{"formula": "L10 FeNi", "sg": "P4/mmm", "xc": "PBE", "net magnetization [Bohr magnetons per atom]": 1.62, "experimental value": "FeNi (alloy, Fm-3m): saturation moment per atom = 1.64 μB (magnetic induction)"}
{"formula": "CsCl-type FeCo", "xc": "PW91", "net magnetization [Bohr magnetons per atom]": 2.26, "experimental value": "saturation moment per atom = 2.35 μB (CsCl type (B2), atomically ordered)"}
{"formula": "PdCo", "sg": "R-3m", "case": "P = 4.5 GPa", "xc": "r2SCAN", "net magnetization [Bohr magnetons per atom]": 1.10, "experimental value": "PdCo (phase not stated) at ambient pressure: saturation moment per atom = 1.16 μB"}
{"formula": "Cd3CuO4", "sg": "C2/m", "xc": "PBE", "net magnetization [Bohr magnetons per atom]": 0.13}
{"formula": "ordered Ba0.5Sr0.5VO3", "sg": "P-6m2", "case": "constrained to the BaSrMn2O6 lattice", "xc": "PBEsol", "net magnetization [Bohr magnetons per atom]": 0.07}
{"formula": "iron monosilicide (FeSi)", "sg": "Fm-3m", "xc": "PBE", "remark": "not the ground state", "net magnetization [Bohr magnetons per atom]": 0.69, "experimental value": "FeSi (phase not stated): saturation moment per atom = 0.1 μB (5 K, disordered alloy, per Fe atom, magnetisation measurements)"}
{"formula": "hexagonal gadolinium sesquioxide", "sg": "P-3m1", "case": "under biaxial strain of +2% in the (0001) plane, other dimensions fixed", "xc": "WC", "net magnetization [Bohr magnetons per atom]": 2.80}
{"formula": "WC-type vanadium(IV) carbide", "xc": "LDA", "net magnetization [Bohr magnetons per atom]": 0.00}
{"formula": "VHfS4", "case": "2D slab, uniaxially strained in-plane by +1.6%, normal to a shortest lattice vector, remaining dimensions unchanged", "xc": "PBEsol", "net magnetization [Bohr magnetons per atom]": 0.17}
{"formula": "MnAl", "sg": "Pm-3m", "xc": "SCAN", "remark": "not the ground state", "net magnetization [Bohr magnetons per atom]": 0.00}
{"formula": "perovskite-type Mn4C", "sg": "Pm-3m", "case": "-1% (111) biaxial strain", "xc": "optB86b-vdW", "remark": "doubtful", "net magnetization [Bohr magnetons per atom]": 0.03}
{"formula": "Eu2SeTe", "sg": "R-3m", "case": "+1.6% biaxial strain in the (0001) plane", "xc": "PBEsol", "net magnetization [Bohr magnetons per atom]": 3.50}
{"formula": "MoTiNb2O8", "sg": "Pmmm", "xc": "LAK", "net magnetization [Bohr magnetons per atom]": 0.24}
{"formula": "VPtSi", "sg": "P6_3/mmc", "case": "+0.75% (0001) biaxial strain", "xc": "rSCAN", "net magnetization [Bohr magnetons per atom]": 0.79}
{"formula": "Sc2TiLa3O9", "sg": "Cmmm", "xc": "WC", "net magnetization [Bohr magnetons per atom]": 0.03}
{"formula": "Sr2RuNbO6", "sg": "P4/mmm", "case": "-0.8% biaxial strain in the (110) plane", "xc": "PBE", "net magnetization [Bohr magnetons per atom]": 0.12}
{"formula": "Ru3Cr3B", "sg": "Fd-3m", "xc": "PBE", "net magnetization [Bohr magnetons per atom]": 0.00}
{"formula": "SnMnAs", "sg": "Fddd", "xc": "PBE", "net magnetization [Bohr magnetons per atom]": 0.82}
{"formula": "V2KO5", "sg": "Pmmn", "xc": "PBEsol", "remark": "doubtful: a reported test of magnetic order or of stability may not show what is said of it", "net magnetization [Bohr magnetons per atom]": 0.12}
{"formula": "TaTiO4", "sg": "P-4m2", "case": "P = 4 GPa", "xc": "LAK", "net magnetization [Bohr magnetons per atom]": 0.17}
{"formula": "dinickel orthosilicate (Ni2SiO4)", "sg": "Fd-3m", "case": "antiferromagnetic order between adjacent (001) planes", "xc": "rSCAN", "net magnetization [Bohr magnetons per atom]": 0.00}
{"formula": "AlCoK2F7", "sg": "Imma", "xc": "PBE+U", "net magnetization [Bohr magnetons per atom]": 0.00}
{"formula": "FeMnHgO4", "sg": "Pc", "xc": "r2SCAN", "net magnetization [Bohr magnetons per atom]": 0.00}
{"formula": "A15 AlV3", "case": "antiferromagnetic order between adjacent (111) planes", "xc": "PBE", "net magnetization [Bohr magnetons per atom]": 0.00}